| formula | symmetry | case | theory | remark | result | measured |
|---|---|---|---|---|---|---|
| orthorhombic CoGeNb | Pnma, no. 62 | ε = +2.25% along [001], all other strain components zero | r2SCAN meta-GGA | - | D(E) averaged from about 0.4 eV below to about 0.4 eV above EF 0.567 states/eV per atom; total energy per atom referenced to zero strain 7.299 meV/atom; uniaxial tensile stress (negative in compression) 7.445 GPa | - |
| Mg2CdZnS4 | P3m1 | P3m1 order with 10% unlike pairs | DFT (PBEsol) | - | energy relative to the P3m1 ordering with 20% unlike pairs -0.152 meV/atom | - |
| orthorhombic Cs2Li2O4Rh | Immm, no. 71 | (001)-plane biaxial strain: +2% | HSE06 hybrid DFT | - | calculated band gap 1.8 eV | - |
| Fe3Ge | Pm-3m | +2% biaxial strain in the (001) plane | TPSS | - | D(E) averaged from about 0.2 eV below to about 0.2 eV above EF 0.761 states/eV per atom; mean Fermi speed 2.827 10⁵ m/s; electron spin polarization in an energy window around EF -20.33 %; maximum spin magnetic moment on a single atom 2.348 Bohr magnetons | unstrained Fe3Ge (Pm-3m): ordered moment 2.2 μB (for Fe, by magnetisation measurements) |
| rhombohedral HgPb3S5Zn | R3m, no. 160 | - | SevenNet-0 (machine-learned potential) | - | formation energy -0.4 eV atom⁻¹ | - |
| rhombohedral MgPb5Se6 | R32, no. 155 | - | r2SCAN meta-GGA | - | ρ_calc 6.230 g/cm^3; average nearest-neighbor distance 2.865 angstrom; a 8.795 angstrom; unit-cell parameter c 18.31 angstrom; average distance from the Pb site to its 4 nearest neighbors 3.008 angstrom | - |
| hexagonal CoGeZr | P63/mmc, no. 194 | - | DFT (PBEsol) | - | lowest zone-center optical phonon frequency (negative if imaginary) -122.6 cm-1 | - |
| monoclinic CaO4 | P2/m, no. 10 | - | DFT-LDA | doubtful: it includes the strain energy of another functional's geometry | formation energy -1.3 eV atom⁻¹ | - |
| orthorhombic F8SbTl | Amm2, no. 38 | - | HSE06 hybrid DFT | - | volume per atom 14 Å³/atom | - |
| hexagonal STi | P-6m2, no. 187 | +2.4% (11-20) biaxial strain, out-of-plane dimension fixed | PET-OMAD-S (machine-learned potential) | - | total energy per atom referenced to zero strain 18.15 meV/atom; ⟨σ∥⟩ (tension positive) 8.099 GPa | - |
| YScIn2N4 | R3m | - | r2SCAN meta-GGA | - | a 3.329 angstrom; unit-cell parameter c 64.27 angstrom; ρ_calc 6.775 g/cm^3; average nearest-neighbor distance 2.324 angstrom | - |
| orthorhombic IrMoO5 | Amm2, no. 38 | - | r2SCAN meta-GGA | - | distance from O to its farthest first-shell neighbor 2.064 angstrom | - |
| trigonal CdGeO6Te | P-31m, no. 162 | - | r2SCAN+D3(BJ) | - | D(E) averaged from about 0.4 eV below to about 0.4 eV above EF 0.562 states/eV per atom | - |
| rhombohedral BrOY | R-3m, no. 166 | with the lattice vectors of YOCl | DD-r2SCANH | - | calculated band gap 5.9 eV | - |
| La2TaNbN4O2 | Pm | on the lattice of Y2TaNbN4O2 | r2SCAN meta-GGA | - | harmonic average of the effective mass of holes over crystal directions 1.229 mₑ | - |
| hexagonal CdMgSe3Zn | P63mc, no. 186 | at a pressure of 6 GPa | TASK | - | harmonic average of the effective mass of holes over crystal directions 0.585 mₑ | - |
| orthorhombic HfS2SnTe2 | Imma, no. 74 | - | r2SCAN meta-GGA | - | a 7.852 angstrom; length of lattice vector b 8.078 angstrom; unit-cell parameter c 10.63 angstrom; ρ_calc 6.073 g/cm^3; average nearest-neighbor distance 2.667 angstrom; d_min(Te–first shell) 2.907 angstrom | - |
| monoclinic Hf3O18Si3Y4 | Cm, no. 8 | - | GW (G0W0 from r2SCAN) | - | calculated smallest valence-to-conduction band gap at the same k-point 5.978 eV | - |
| orthorhombic CSi3Sn4 | Amm2, no. 38 | - | MACE-MPA-0 (machine-learned potential) | - | volume per atom 25 Å³/atom | - |
| monoclinic As5B6Sb | Pm, no. 6 | - | DFT-LDA | - | formation energy 0.1 eV atom⁻¹ | - |
| InAl3Sb3As | P3m1 | - | DFT (PBEsol) | - | polycrystalline shear modulus in the Voigt-Reuss-Hill approximation 25.81 GPa; polycrystalline Young's modulus (Hill) 66.64 GPa; C11 89.15 GPa; C12 38.96 GPa; C13 28.14 GPa; C33 109.5 GPa | - |
| monoclinic CsHSe | P21/m, no. 11 | - | HSE06 hybrid DFT | - | a 5.009 angstrom; length of lattice vector b 5.672 angstrom; unit-cell parameter c 7.570 angstrom; ρ_calc 3.349 g/cm^3; average nearest-neighbor distance 2.096 angstrom; conventional-cell β 101.1 degrees | - |
| hexagonal Cl2ILi | P63/mmc, no. 194 | - | MACE-MPA-0 (machine-learned potential) | - | volume per atom 28 Å³/atom | - |
| W3Pd2 | I4/mmm | +2% biaxial strain in the (110) plane | HSE06 hybrid DFT | - | D(E) averaged from about 0.2 eV below to about 0.2 eV above EF 0.599 states/eV per atom; ⟨σ∥⟩ (tension positive) 2.421 GPa | - |
| trigonal CdSSe5Zn5 | P3m1, no. 156 | -2.4% uniaxial strain parallel to [11-20] | HSE06 hybrid DFT | - | a 4.049 angstrom; unit-cell parameter c 20.00 angstrom; ρ_calc 5.151 g/cm^3; average nearest-neighbor distance 2.445 angstrom; d_min(Se–first shell) 2.460 angstrom; distance from Se to its farthest first-shell neighbor 2.651 angstrom | - |
| Ni5Pd | P4/mmm | - | EAM (force field) | - | polycrystalline shear modulus in the Voigt-Reuss-Hill approximation 67.93 GPa; polycrystalline Young's modulus (Hill) 178.8 GPa; C11 282.1 GPa; C12 78.78 GPa; C13 135.8 GPa; C33 196.5 GPa | - |
| triclinic C7H9NO2Se | P1, no. 1 | +2.4% uniaxial strain parallel to [001] | rVV10 | - | volume per atom 10 Å³/atom | - |
| trigonal HgSSeZn | P3m1, no. 156 | - | DFT (PBEsol) | - | volume per atom 24 Å³/atom | - |
| cubic BIr3Sm | Pm-3m, no. 221 | +1.5% (001) biaxial strain, out-of-plane dimension fixed | TM | - | magnetic moment 1.0 μB per atom | - |
| cubic Co5Zr | F-43m, no. 216 | - | r2SCAN meta-GGA | - | D(E) averaged from about 0.2 eV below to about 0.2 eV above EF 1.108 states/eV per atom; electron spin polarization in an energy window around EF -62.32 %; polycrystalline shear modulus in the Voigt-Reuss-Hill approximation 59.49 GPa; polycrystalline Young's modulus (Hill) 160.5 GPa; C11 217.8 GPa; C12 156.1 GPa | - |
| tetragonal CuIr3Si4Zr2 | P-4m2, no. 115 | (001)-plane biaxial strain: +3% | r2SCAN meta-GGA | - | D(E) averaged from about 0.2 eV below to about 0.2 eV above EF 0.462 states/eV per atom; ⟨σ∥⟩ (tension positive) 3.346 GPa | - |
| AlB2-type HfB2 | P6/mmm | +1% uniaxial strain along [0001] | AM05 | - | D(E) averaged from about 0.2 eV below to about 0.2 eV above EF 0.102 states/eV per atom; total energy per atom referenced to zero strain 1.277 meV/atom; uniaxial tensile stress (negative in compression) 4.402 GPa | - |